Simulation summary

Task: estimate the PET-OMat-S (machine-learned potential) result for Mg2NiZn (Fm-3m).
Answer: cell volume per atom 15.7 Å3/atom

Q: What does r2SCAN meta-GGA give for AuOs2Sc3 (P4/mmm)?
A: The cell volume per atom is 17.3 Å3/atom.

Q: What does GGA-PBEsol give for BeMg3SeTe2S (Cm)?
A: The cell volume per atom is 25.8 Å3/atom.

Q: What does HSE06 hybrid DFT give for hexagonal cesium vanadium trichloride (remark: not the ground state)?
A: The cell volume per atom is 29.4 Å3/atom.
When it is measured, the volume is 27.28 Å³/atom (diffraction).

Q: What does PET-OMAD-S (machine-learned potential) give for Sn2Mg2PAs3 (C2)?
A: The cell volume per atom is 26.8 Å3/atom.

Task: estimate the SevenNet-0 (machine-learned potential) result for Sr2CuO3 (Immm) (-1.2% biaxial strain in the (001) plane).
Answer: cell volume per atom 14.7 Å3/atom
Measurements on unstrained Sr2CuO3 (Immm) find a volume of 14.54 Å³/atom (diffraction).

Q: What does HSE06 hybrid DFT give for Ca2RbCsSb2 (P4mm)?
A: The cell volume per atom is 42.7 Å3/atom.

Task: estimate the PET-OMat-S (machine-learned potential) result for Al6C3TeS2 (C2).
Answer: cell volume per atom 16.6 Å3/atom

Q: What does PBEsol+D3 give for ordered Ga0.875Al0.125S (P3m1)?
A: The cell volume per atom is 21.0 Å3/atom.

Task: estimate the HSE06 hybrid DFT result for Sn4PbSeTe4 (I4/mmm).
Answer: cell volume per atom 31.6 Å3/atom

Task: estimate the GGA-PBEsol result for In2PbBaN2 (Imma).
Answer: cell volume per atom 21.5 Å3/atom

Task: estimate the r2SCAN meta-GGA result for Fe2Pd3Zn (P4/mmm).
Answer: cell volume per atom 13.8 Å3/atom

Task: estimate the GGA-PBEsol result for Nb3Zr5 (P4/mmm).
Answer: cell volume per atom 20.1 Å3/atom

Q: What does GGA-PBEsol give for B19 RhMo (Pmma)?
A: The cell volume per atom is 14.3 Å3/atom.

Q: What does HSE06+D3(BJ) give for Hf3S2SeTe3 (R3)?
A: The cell volume per atom is 25.2 Å3/atom.

Task: estimate the r2SCAN meta-GGA result for CuAuLa2 (Fm-3m).
Answer: cell volume per atom 25.7 Å3/atom

Task: estimate the r2SCAN meta-GGA result for Ca3AuSn2 (P4/mmm).
Answer: cell volume per atom 26.5 Å3/atom

Q: What does DFT-LDA give for In4CuAg (P4/mmm)?
A: The cell volume per atom is 21.4 Å3/atom.

Q: What does MS-B86bl give for PdMn2Ge (P4/mmm)?
A: The cell volume per atom is 14.7 Å3/atom.

Task: estimate the rVV10 result for ZrHf2SeTe5 (P3m1) (under 8 GPa pressure).
Answer: cell volume per atom 25.8 Å3/atom

Q: What does r2SCAN meta-GGA give for GeSi10C (P3m1) (-1% biaxial strain in the (0001) plane)?
A: The cell volume per atom is 18.4 Å3/atom.

Task: estimate the GFN1-xTB (tight binding) result for aluminum phosphide (P42/mnm) ((100) in-plane biaxial strain of +1.5%).
Answer: cell volume per atom 22.9 Å3/atom

Task: estimate the HSE06 hybrid DFT result for Ta2GeC (R3m).
Answer: cell volume per atom 14.0 Å3/atom

Task: estimate the PET-OMat-S (machine-learned potential) result for Al3Pd4La (R-3m).
Answer: cell volume per atom 18.0 Å3/atom

Q: What does WC give for PbBa2SiSe6 (C2)?
A: The cell volume per atom is 30.2 Å3/atom.

Q: What does r²SCAN+rVV10 give for ZnCdMg2Te4 (Amm2)?
A: The cell volume per atom is 32.3 Å3/atom.

Q: What does TM give for ordered W0.5Mo0.5Pt (Pmm2)?
A: The cell volume per atom is 15.1 Å3/atom.

Task: estimate the EAM (force field) result for Ni8AgAu (P2/m).
Answer: cell volume per atom 12.4 Å3/atom

Q: What does GGA-PBEsol give for barium thiosilicate (P21/m)?
A: The cell volume per atom is 26.0 Å3/atom.

Q: What does r²SCAN+SOC give for NbSr2O4 (I4/mmm) (+2% [110] uniaxial strain)?
A: The cell volume per atom is 14.7 Å3/atom.

Task: estimate the BEEF-vdW result for chi-Co3W (-1% [0001] uniaxial strain).
Answer: cell volume per atom 11.6 Å3/atom
In experiments on unstrained Co3W (P63/mmc), the volume is 11.69 Å³/atom (diffraction).

Q: What does N12 give for Mg2Pd3Zn (P4/mmm)?
A: The cell volume per atom is 15.0 Å3/atom.